Computed values

Task: estimate the MACE-MPA-0 (machine-learned potential) result for Ti3Rh2Cu [P-3m1].
Answer: Voigt–Reuss–Hill shear modulus 22.11 GPa, VRH Young's modulus 63.46 GPa, elastic stiffness coefficient c11 223.9 GPa, elastic stiffness coefficient c12 145.8 GPa, elastic stiffness coefficient c13 122.2 GPa and elastic stiffness coefficient c33 236.9 GPa

Task: estimate the MS-B86bl result for AlCuAu2Te4 [P1].
Answer: density of states N(E) averaged over approximately EF ± 0.4 eV 0.512 states/eV per atom

Task: estimate the MACE-MPA-0 (machine-learned potential) result for Sn2In5 [C2/m] (remark: doubtful: it relaxed to a cell whose proportions differ from the given one's by over 8%).
Answer: E_form 0.01 eV/atom

Q: What does r2SCAN-L give for Ag2Au8NbTa [P4/mmm]?
A: The density of states N(E) averaged over approximately EF ± 0.4 eV is 0.461 states/eV per atom.

Q: What does DFT-PBEsol give for ScIn2B2N5 [Cm] (remark: doubtful)?
A: The hole effective mass (harmonic mean over directions) is 1.262 m_e.

Task: estimate the DFT-PBEsol result for Mo3Ru [P2_1/m].
Answer: volume 15.0 A^3/atom

Task: estimate the DFT-r2SCAN result for MnInAgTe2 [I-4m2].
Answer: max. atomic spin moment ms 4.172 μ_B

Q: What does PBEsol+DMFT give for V8CrFe3 [C2/m] (on the lattice of V8CrW3)?
A: The largest local d moment surviving at long times in the paramagnet is 0.813 μ_B, the largest unscreened (instantaneous) d-shell local moment is 2.146 μ_B and the ratio of the quasiparticle effective mass to the band mass is 1.639.

Q: What does DFT-PBEsol give for CdNaF3 [Pm-3m]?
A: The conduction-band effective mass is 0.46 m_e.

In experiments on Ni0.5Mn0.5Al (alloy, Pm-3m), the saturation moment per atom is 0.385 μB (4 K, vibrating sample magnetometry).
Task: estimate the MS0 result for Al2NiMn [P4/mmm].
Answer: total magnetic moment per atom 0.58 μB per atom

Q: What does DFT-HSE06 give for RbGeO [I4/mmm] (under 2 GPa)?
A: The theoretical band gap Eg is 0.00 eV.

Task: estimate the PBEsol+DMFT result for Pd3Ni2Co4 [Immm] (lattice fixed to that of Ir4Ni2Pd3).
Answer: theoretical band gap Eg 0.00 eV

Task: estimate the DFT-PBEsol result for Al4Cu2WNb [C2].
Answer: E_form -0.10 eV/atom

Task: estimate the PET-MAD-S 1.6 (machine-learned potential) result for MoVSiC3 [P3m1] (remark: without LO-TO splitting).
Answer: top zone-centre optical mode 769 cm⁻¹

Task: estimate the rev-vdW-DF2 result for V2PtSe6 [C2/m] (ferromagnetic configuration).
Answer: total magnetic moment per atom 0.11 μB per atom

Task: estimate the PET-OMat-S (machine-learned potential) result for PdPtGe2 [Pmn2_1] ((001) biaxial strain, ε = +0.75%).
Answer: volume 16.9 A^3/atom